Calculated properties

| crystal | space group | system | method | remark | result | expt. |
|---|---|---|---|---|---|---|
| Bi2InSe4Cl | C2/m | - | GGA-PBEsol | - | directionally averaged hole effective mass (harmonic mean) 0.437 m₀; VRH shear modulus G 21.47 GPa; Young's modulus (Voigt–Reuss–Hill average) 55.12 GPa; Poisson's ratio (Hill) 0.284; isotropic aggregate V_P 3.142 km s⁻¹ | - |
| MoNi3 | Pmmm | - | PET-OMat-S (machine-learned potential) | - | VRH shear modulus G 93.93 GPa; Young's modulus (Voigt–Reuss–Hill average) 245.8 GPa; relative energy vs. the Pmmn polymorph 80.93 meV atom⁻¹; Poisson's ratio (Hill) 0.308; isotropic aggregate V_P 5.980 km s⁻¹; transverse acoustic velocity v_T in polycrystalline form 3.149 km s⁻¹ | - |
| Ti2Si2WC5 | P3m1 | - | r²SCAN | - | atomic volume 12.0 Å³ per atom | - |
| CuMoSe4 | P-1 | - | r²SCAN | - | ΔE_f -0.25 eV atom⁻¹ | - |
| cubic perovskite KNbO3 | - | +3% uniaxial strain along [001], other dimensions held | rSCAN | - | calculated minimum direct band gap 2.521 eV | - |
| Ag2SnSiTe4 | P1 | +3% uniaxial strain along [010] | r2SCANh | - | calculated minimum direct band gap 0.886 eV | - |
| Sc3Ni2Zn | P4/mmm | - | r2SCAN-L | - | near-Fermi-level density of states (DOS, window half-width ≈ 0.2 eV) 0.675 states/eV per atom | - |
| Hf3ZrO8 | R-3m | - | GGA-PBEsol | - | electron effective mass 1.02 m₀ | - |
| NbRu2Zn | Fm-3m | on the lattice of WRu2Zn | HSE | - | bulk modulus 280 GPa | - |
| InGaP2 | P3m1 | +1.5% biaxial strain in the (0001) plane | r²SCAN | - | electron effective mass 0.18 m₀ | InGaP2 (alloy, F-43m): electron mass = 0.092 m_e (film, optically detected cyclotron resonance) |
| Mo2O2ICl7 | P1 | -1.5% biaxial strain in the (100) plane | r2SCAN+rVV10 | doubtful | directionally averaged hole effective mass (harmonic mean) 2.510 m₀ | - |
| Al2Si2S5O | Cm | - | HSE | - | calculated VBM–CBM gap 2.89 eV | - |
| Ti7Mn2 | C2/m | - | OFR2 | - | atomic volume 15.2 Å³ per atom | - |
| CrIr2Ni9 | P4/mmm | - | r²SCAN | - | magnetic moment 0.95 Bohr magnetons per atom | - |
| Sn2SeTe | Pmn21 | +0.8% uniaxial strain along [100] | TASK | - | electron effective mass 0.23 m₀ | - |
| Fe5PtNi2 | I4/mmm | - | r²SCAN | - | near-Fermi-level density of states (DOS, window half-width ≈ 0.2 eV) 0.604 states/eV per atom; spin polarization P close to the Fermi level -56.07 %; maximum spin magnetic moment on a single atom 3.170 μ_B | - |